Computed values

SevenNet-l3i5 (machine-learned potential) run on orthorhombic-I HfO2 in Pbca finished: energy per atom referenced to the Pca21 structure = -19.25 meV per atom
rev-vdW-DF2 run on MoVS4 in P-6m2 finished: magnetic moment per atom = 0.11 μB per atom
PET-OMAD-S (machine-learned potential) run on S2W in P2_1/c, -2% uniaxial strain parallel to [001] finished: energy difference ΔE with respect to the unstrained lattice = 2.209 meV per atom, axial stress under uniaxial loading (tensile positive) = -2.206 GPa
MACE-MPA-0 (machine-learned potential) run on Cu3Ni3Sn2 in Pm, at p = 5 GPa finished: average volume per atom = 13.1 Å³/atom
DFT (PBEsol) run on half-Heusler AsCoZr finished: average volume per atom = 16.0 Å³/atom
DFT (PBE) run on Fe2PtPd in P4/mmm, -2% biaxial strain in the (100) plane finished: average volume per atom = 13.8 Å³/atom
MACE-MPA-0+D3(BJ) (machine-learned potential) run on spinel Lu2MgS4, Fd-3m symmetry before optimization finished: energy per atom referenced to the I41/amd structure = 0.000 meV per atom
DFT (r2SCAN) run on cubic SZn, at p = 1.5 GPa finished: calculated band gap Eg = 2.59 eV [experiment: SZn (F-43m) at ambient pressure: band gap 3.7 eV (295 K, optical transmission)]
DFT (PBEsol) run on CoO4Y2 in I4/mmm, at p = 4 GPa finished: average volume per atom = 11.6 Å³/atom
DFT (PBEsol) run on GeWO5 in Pmc21 finished: average volume per atom = 12.2 Å³/atom
PET-MAD-S 1.6 (machine-learned potential) run on Ga2AlSb3 in Imm2, +2.4% biaxial strain in the (001) plane finished: average volume per atom = 29.8 Å³/atom
DFT-LDA run on PbSrSn2O6 in P-6m2, at 6 GPa finished: calculated band gap Eg = 2.56 eV
DFT-LDA run on Al2PSb in R-3m finished: average volume per atom = 18.9 Å³/atom
DFT-LDA run on CaCdCl4 in C2/m finished: electron effective mass m* = 0.44 m_e
DFT (PBEsol) run on MnFe4Co2Ni3 in P4mm, on the lattice of MnFe4Pd2Ni3 finished: electronic DOS in a window of about ±0.2 eV centered on the Fermi energy = 0.947 states/eV per atom, spin polarization P close to the Fermi level = -55.48 %, largest atomic spin magnetic moment = 3.279 Bohr magnetons
r2SCAN+D3(BJ)-ATM run on HfSi5Ta2Ti2 in R3m finished: enthalpy of formation = -0.34 eV/atom
MACE-MPA-0 (machine-learned potential) run on Cr3Si-type Mo3Pt, -0.8% uniaxial strain parallel to [111] finished: average volume per atom = 15.7 Å³/atom [experiment: unstrained Mo3Pt (Pm-3n): volume 15.50 Å³/atom (diffraction)]
WC run on CdZnMo2O8 in P2, +1.6% biaxial strain in the (100) plane, other dimensions held finished: calculated band gap Eg = 2.07 eV
DFT (PBE) run on AlCu in P-6m2 finished: electronic DOS in a window of about ±0.2 eV centered on the Fermi energy = 0.244 states/eV per atom, mean carrier speed at the Fermi energy = 8.372 10⁵ m/s
PET-OMat-S (machine-learned potential) run on O9ReW2 in P4/mmm finished: average volume per atom = 14.1 Å³/atom
DFT (PBEsol) run on AlHf in P-6m2 finished: average volume per atom = 19.0 Å³/atom
DFT (PBEsol) run on AlGaPSb in P3m1 finished: average volume per atom = 24.4 Å³/atom
DFT-LDA run on MoNbReS8W in Pmm2, biaxial ε∥ = +1%, (010) plane finished: electronic DOS in a window of about ±0.4 eV centered on the Fermi energy = 0.346 states/eV per atom, energy difference ΔE with respect to the unstrained lattice = 2.465 meV per atom, half-trace of the in-plane stress tensor (compression negative) = 2.387 GPa
DFT (PBEsol) run on GeSe2, ultrathin sheet finished: valence band maximum below the vacuum level = 4.74 eV